Calculated properties

Formula; Symmetry; Case; Method; Remark; Result; expt.
Ga2AlInO6; R3; neutral Ga vacancy (site 2 of 2), 40-atom cell, from the pure elements; DFT (PBE); doubtful: it includes the strain energy of another functional's geometry; energy of formation 9.12 eV; -
SnSiC2(11-20); R3m, no. 160; d_slab = 5.0 Å; DFT (PBEsol); -; calculated band gap 0.18 eV; -
HfVO4(1 0 0); Cmmm, no. 65; d_slab = 9.8 Å; DFT (PBEsol); -; "⟨dNN⟩ 1.902 angstrom; film thickness measured between the outermost atomic centers 9.157 angstrom; minimum interatomic distance 1.799 angstrom"; -
Al2PbGeI2; P3m1; sheet, 1 layer; PBE+D3; -; formation energy from the elements -0.20 eV/atom; -
cesium tin(IV) iodide double perovskite; -; -; MACE-MPA-0 (machine-learned potential); -; V/N 48.2 Å³/atom; volume = 43.67 Å³/atom (293 K, diffraction)
Nb2VN3; P-6m2, no. 187; Ta atom occupying a Nb lattice site (site 1 of 2), 8.33% Ta doping; r2SCAN meta-GGA; -; "unit-cell parameter a 2.892 angstrom; unit-cell edge length c 16.79 angstrom; average distance from the impurity site to the 6 nearest atoms 2.200 angstrom; lattice volume change on a per-atom basis -0.003 %"; -
GaAlNP; P2221, no. 17; -; PET-OMAD-S (machine-learned potential); -; bulk modulus B0 118 GPa; -
Ga2TeSe; P63mc, no. 186; atomically thin sheet, 2 monolayers; DFT-LDA; doubtful; electron affinity χ 4.87 eV; -
Rh2Al9; -; thin (001)-oriented layer, approx. thickness 9 Å, Pt instead of the outermost Al; DFT (PBEsol); -; density of electronic states g(E) within roughly 0.2 eV on either side of the Fermi level 0.460 states/eV per atom; -
Pb3SSeTe(1 0 0); I4mm, no. 107; d_slab = 4.4 Å; HSE06 hybrid DFT; -; calculated band gap 1.93 eV; -
Al4AsP3; P-43m, no. 215; -; DFT (PBE); -; me* 0.30 m₀; -
H4FeO2Cl2(1 1 0); C2/m, no. 12; d_slab = 5.8 Å; r2SCAN meta-GGA; -; calculated band gap 0.94 eV; -
Hg2ZnSeTe2; I-4m2; (100) surface, 6.7 Å film; SevenNet-0+D3(BJ) (machine-learned potential); -; surface energy per unit area 0.33 J/m²; -
Li4Mg(1 0 0); C2/m, no. 12; d_slab = 20.5 Å; WC; -; density of electronic states g(E) within roughly 0.2 eV on either side of the Fermi level 0.536 states/eV per atom; -
indium nitride (InN); -; (10-10) slab, d_slab = 6.1 Å; HSEsol; -; calculated minimum vertical band gap 1.324 eV; bulk InN (P63mc): band gap = 0.7 eV (approximate)
alpha-tantalum hemicarbide; P-3m1, no. 164; Ti atom occupying a Ta lattice site, sublattice concentration 1/18; DFT (PBEsol); -; ΔE_sub -0.08 eV; -
ZrHfO4; Pmmn; (010) surface, 5.3 Å film; DFT (PBE); -; calculated band gap 2.52 eV; -
PdPtGe2; Pmn21; -; DFT (PBEsol); -; V/N 16.0 Å³/atom; -
WMoO6; Pm, no. 6; neutral Mo antisite on the W site, 32-site supercell; rev-vdW-DF2; -; "average outward displacement of the defect's nearest neighbors -0.008 angstrom; greatest distance moved by any host atom 0.031 angstrom"; -
C49 TiSi2; Cmcm; (100) surface, 3.5 Å film; RPBE; -; workfunction 4.30 eV; TiSi2 (Fddd): work function = 3.95 eV
Ga4AlAs4Sb(0 1 0); Cm, no. 8; d_slab = 6.1 Å; DFT (PBEsol); -; electron affinity χ 4.89 eV; -
HfZr2N3(10-10); P-3m1, no. 164; d_slab = 11.2 Å; vdW-DF2; -; workfunction 3.66 eV; -
W2CrMoO12; Pmm2, no. 25; -; RPBE; doubtful: it includes the strain energy of another functional's geometry; formation energy from the elements -1.79 eV/atom; -
Cs2ZrF6; P-3m1; (10-10) surface, 5.4 Å film; DFT-LDA; -; calculated band gap 6.64 eV; -